1. MgSe2 [Pnnm, no. 58], neutral Se-on-Mg antisite defect, calculated in a cell of 24 atoms: HSE06 theoretical maximum bandgap in the neighbourhood of the Fermi energy 0.908 eV, theoretical electronic gap between occupied and empty levels 0.908 eV
2. cadmium metastannate [R32, no. 155]: PBEsol theoretical maximum bandgap in the neighbourhood of the Fermi energy 0.442 eV, theoretical electronic gap between occupied and empty levels 0.442 eV [experiment: CdSnO3 (Pnma): band gap 3.0 eV (powder)]
3. Zn2Sn2PAs3 [C2, no. 5], P-site Si, site fraction 1/4: HSE06 theoretical maximum bandgap in the neighbourhood of the Fermi energy 0.691 eV, theoretical electronic gap between occupied and empty levels 0.000 eV
4. YSc2N3 [Cmcm, no. 63], N-site S (next to 4 Sc and 1 Y), site fraction 1/18: r²SCAN theoretical maximum bandgap in the neighbourhood of the Fermi energy 0.968 eV, theoretical electronic gap between occupied and empty levels 0.000 eV
5. ilmenite-type zinc metagermanate: HSE06 theoretical maximum bandgap in the neighbourhood of the Fermi energy 4.444 eV, theoretical electronic gap between occupied and empty levels 4.444 eV
6. 2H-CuAlO2 [P63/mmc], Ga substituting for Cu, 1 in 8: LDA+U theoretical maximum bandgap in the neighbourhood of the Fermi energy 0.462 eV, theoretical electronic gap between occupied and empty levels 0.318 eV
7. cadmium metagermanate perovskite [Pnma, no. 62], Ge-site Ga, site fraction 1/8: HSE06 (remark: doubtful: the moment doesn't fit the electron count, so bands are partly filled on this k-mesh) theoretical maximum bandgap in the neighbourhood of the Fermi energy 2.935 eV, theoretical electronic gap between occupied and empty levels 0.000 eV, net spin magnetisation per cell 0.500 Bohr magnetons, maximum spin magnetic moment on a single atom 0.048 Bohr magnetons
8. LiNbFeSn [F-43m, no. 216]: HSE06 theoretical maximum bandgap in the neighbourhood of the Fermi energy 1.197 eV, theoretical electronic gap between occupied and empty levels 1.197 eV